crystal	space group	system	experiment	method	remark	result
ordered RbBr0.5I0.5	P4/mmm, no. 123	fixed Cs2BrI cell	-	HSE06@PBE	-	calculated E_gap 3.89 eV
ZrNbSiN	R3m, no. 160	-	-	DFT-LDA	-	lattice parameter along the a axis 3.242 Å; unit-cell edge length c 18.69 Å; calculated density 6.623 g/cm^3; mean nearest-neighbour distance 2.302 Å
Cu3Se2	P-421m, no. 113	+1% (001) biaxial strain	unstrained Cu3Se2 (P-421m): volume = 17.56 Å³/atom (diffraction)	DFT (PBE)	-	atomic volume 18.0 Å3/atom
FeNi2B3	C2/m, no. 12	shear strain of +0.75% between the [100] and [010] directions	-	DFT (PBE)	-	magnetization M 0.12 μB per atom
GaAlNAs	P3m1, no. 156	+4.5% uniaxial strain parallel to [1-100]	-	rev-vdW-DF2	-	calculated E_gap 0.00 eV
211 MAX phase Zr2AlC	-	-	-	DFT-LDA	doubtful: it includes the strain energy of another functional's geometry	formation enthalpy -0.71 eV/atom
ordered Ge0.25Si0.75	Cmcm, no. 63	+4.5% uniaxial strain parallel to [001]	-	Tersoff (force field)	-	strain-induced change in total energy 18.22 meV atom⁻¹; σ (uniaxial, tension positive) 6.324 GPa
m-HfO2	-	-	formation enthalpy = -1144.7 kJ/mol (monoclinic, 298 K)	DFT (PBE)	-	formation enthalpy -3.56 eV/atom
HfNb4C2N3	R-3m	-	-	PET-MAD-S 1.6 (machine-learned potential)	-	bulk modulus B0 253 GPa
LaTiO3	P3m1, no. 156	-	LaTiO3 (Pm-3m): volume = 12.05 Å³/atom (diffraction)	DFT (PBEsol)	-	atomic volume 12.8 Å3/atom
Ta3SeI7	P63mc	-	-	PBE+D3(BJ)	-	min. optical phonon freq. at Γ (imag. as negative) 19.01 cm^-1
ordered Ta0.375Nb0.625	Pmmm, no. 47	-	-	DFT (r2SCAN)	-	calculated density 11.60 g/cm^3; mean nearest-neighbour distance 2.846 Å; lattice parameter along the a axis 3.307 Å; b-axis lattice constant 4.666 Å; unit-cell edge length c 9.349 Å; mean Nb-site bond distance (CN = 8) 2.860 Å
RuZr2NbN4	Cmmm	-	-	DFT (r2SCAN)	doubtful: it includes the strain energy of another functional's geometry	formation enthalpy -1.10 eV/atom
Sr2SbTaO6	I4/m, no. 87	-	-	DFT (r2SCAN)	-	mh* (harmonic average over directions) 0.372 m₀
ZrTaGe2	Pmm2	-	-	DFT (PBE)	-	DOS within ~0.2 eV of EF 0.473 states/eV per atom
Li8SrCaB4O12	P2/m, no. 10	shear strain of +1.5% between the [001] and [010] directions	-	HSE06@PBE	doubtful: the step to a band edge, which was taken from another method's bands, may not hold here	calculated E_gap 6.25 eV
ordered Mg0.5Zn0.5Cl2	P-4m2, no. 115	+1% uniaxial strain parallel to [110]	-	PET-MAD-S 1.6+D3(BJ) (machine-learned potential)	-	strain-induced change in total energy 0.082 meV atom⁻¹; σ (uniaxial, tension positive) 0.121 GPa
Fe2Co4InAl	R-3m	+3.6% biaxial strain in the (0001) plane, other dimensions held	-	DFT (PBE)	-	magnetization M 1.28 μB per atom
KBe2BO3H2	R32, no. 155	-	-	SevenNet-l3i5 (machine-learned potential)	without LO-TO splitting	ω_max(Γ) 2060 cm^-1
AlSi2TaO8	I-4m2, no. 119	fixed ScSi2TaO8 cell	-	hybrid DFT (HSE06)	-	calculated min. direct gap 5.534 eV
HfTaMoC3	P-3m1	P-3m1 order with 0% unlike pairs	-	DFT (PBEsol)	-	formation enthalpy -0.55 eV/atom
C15 YFe2	Fd-3m, no. 227	-4.5% (111) biaxial strain, out-of-plane dimension fixed	-	DFT (PBE)	-	mean nearest-neighbour distance 2.612 Å; minimum first-shell coordination distance d_min of Y 2.886 Å; distance from Y to its farthest first-shell neighbor 3.123 Å
Nb5Te4	I4/m, no. 87	fixed Nb5Se4 cell	-	DFT (r2SCAN)	-	DOS within ~0.2 eV of EF 0.531 states/eV per atom
MgZnO2	R-3m	-1.2% uniaxial strain along [0001]	-	DFT (PBE)	-	lattice parameter along the a axis 3.050 Å; unit-cell edge length c 14.63 Å; calculated density 5.142 g/cm^3; mean nearest-neighbour distance 2.130 Å; minimum first-shell coordination distance d_min of Mg 2.119 Å; distance from Mg to its farthest first-shell neighbor 2.119 Å
CrMnTe2	R3m, no. 160	-	-	DFT (PBE)	-	DOS within ~0.2 eV of EF 0.510 states/eV per atom; average vF 3.430 10⁵ m/s; largest local magnetic moment (spin contribution) 4.283 μB
AlSb	Cmcm, no. 63	-	-	r2SCAN+D3(BJ)	-	DOS within ~0.2 eV of EF 0.379 states/eV per atom; average vF 7.577 10⁵ m/s
Ti4Ta3VC8	C2/m, no. 12	-2.4% uniaxial strain parallel to [001]	-	DFT (PBE)	doubtful: the average over energy may be far from the value at the Fermi level itself, and can even change the other way	DOS within ~0.4 eV of EF 0.342 states/eV per atom
SrCaC2O6	Pmc21	-	-	DFT (PBE)	doubtful	mh* (harmonic average over directions) 4.162 m₀
Mg8Cr2Ir15	C2/m, no. 12	-	-	DFT (PBE)	-	lattice parameter along the a axis 18.68 Å; b-axis lattice constant 5.205 Å; unit-cell edge length c 8.525 Å; lattice parameter β (conventional cell) 96.40 deg
L12 Pd3Pt	Pm-3m	-	-	DFT (PBE)	-	C44 71.66 GPa; ν_VRH 0.375; longitudinal sound speed in the polycrystalline material 4.306 km/s; isotropic aggregate VS 1.926 km/s; θD from the mean sound velocity 260.4 K
CdZnO2	P4/mmm	-	-	rVV10	-	formation enthalpy -1.07 eV/atom
ordered RbBr0.5Cl0.5	P4/mmm, no. 123	-	-	PET-MAD-S 1.6 (machine-learned potential)	-	formation enthalpy -2.14 eV/atom